DFT results

Task: estimate the PET-MAD-S 1.6 (machine-learned potential) result for CuF3 [P6_322, no. 182] (under biaxial strain of -2% in the (10-10) plane).
Answer: lowest optical phonon at the zone centre (negative if imaginary) 169.5 cm⁻¹

Q: What does SOGGA give for BaRh2GeAs [Fmm2, no. 42]?
A: The calculated band gap is 0.0 eV.

Q: What does PET-OMAD-S (machine-learned potential) give for CsRbAu2 [P4/mmm]?
A: The shear modulus (Hill average) is 8.50 GPa, the Young's modulus (Hill average) is 21.68 GPa, the elastic constant C11 is 24.88 GPa, the elastic constant C12 is 11.81 GPa, the elastic constant C13 is 12.27 GPa and the elastic constant C33 is 22.46 GPa.

Task: estimate the HSE06+D3(BJ) result for alpha-SnO [P4/nmm].
Answer: volume 17 Å³/atom
As measured, it has a volume of 18.13 Å³/atom (296 K, diffraction).

Q: What does DFT-HSE06 give for Al4PNSb2 [P-4m2, no. 115] (remark: doubtful)?
A: The calculated smallest direct gap is 0.251 eV.

Task: estimate the AM05 result for NbRhBi [F-43m, no. 216].
Answer: density of states within about 0.4 eV of the Fermi level 1.236 states/eV per atom and largest spin moment on one atom 0.000 μB

Task: estimate the MACE-MPA-0 (machine-learned potential) result for BaSiN2 [Cmce].
Answer: formation energy -1.2 eV/atom

Q: What does DFT-HSE06 give for Hf2Nb3V3S12 [P1, no. 1]?
A: The volume is 20 Å³/atom.

Task: estimate the DFT-PBEsol result for HfTaNb2N4 [P4mm, no. 99].
Answer: bulk modulus 322 GPa

Task: estimate the PET-MAD-S 1.6 (machine-learned potential) result for BaCaMo2N2 [P-4m2, no. 115].
Answer: elastic constant C44 45.86 GPa, Poisson's ratio (Hill average) 0.277, longitudinal speed of sound in a polycrystal 5.424 km/s, transverse speed of sound in a polycrystal 3.011 km/s and elastic Debye temperature 372.7 K

Task: estimate the DFT-PBEsol result for SrCu2Te2 [P-3m1, no. 164] (remark: doubtful: the cell is unstable against strain in DFT).
Answer: elastic constant C11 86.65 GPa, elastic constant C12 45.16 GPa, elastic constant C13 35.36 GPa, elastic constant C33 86.97 GPa and elastic constant C44 -71.16 GPa

Q: What does GLLB-SC give for Mg2SSe [R-3m, no. 166] (under biaxial strain of -0.5% in the (0001) plane)?
A: The calculated band gap is 4.2 eV.